DFT results

| Formula | Space group | Case | Functional | Cell volume per atom [A^3/atom] | expt. |
|---|---|---|---|---|---|
| GeSi4C4Sn | P3m1 | - | rev-vdW-DF2 | 13.4 | - |
| Cu | Fm-3m | - | revPBE | 12.3 | volume = 11.81 Å³/atom (diffraction) |
| tetragonal NbZrO4 | #125 | - | PBE | 11.3 | - |
| MgTiO3 | R3m | - | r²SCAN | 11.7 | MgTiO3 (R-3): volume = 10.26 Å³/atom (diffraction) |
| cubic CaTiO3 | #221 | - | PBE | 11.7 | CaTiO3 (Pnma): volume = 11.18 Å³/atom (diffraction) |
| In2AlN3 | P3m1 | - | MACE-MPA-0+D3(BJ) (machine-learned potential) | 13.9 | - |
| Co2PtNi2 | R-3m | -0.8% biaxial strain in the (0001) plane | PBEsol | 11.5 | - |
| β-Ge3N4 | #176 | - | PBEsol | 12.6 | - |
| monoclinic Ga2AlSbAs2 | #8 | - | PBEsol | 24.8 | - |
| rhombohedral PbSnSb2 | #160 | - | LDA | 29.0 | - |
| tetragonal In2Cu | #123 | at 20 GPa | PBE+D3(BJ) | 17.5 | - |
| monoclinic Cd2Zn2Se3Te | #8 | -1.5% biaxial strain in the (001) plane | Stillinger-Weber (force field) | 26.1 | - |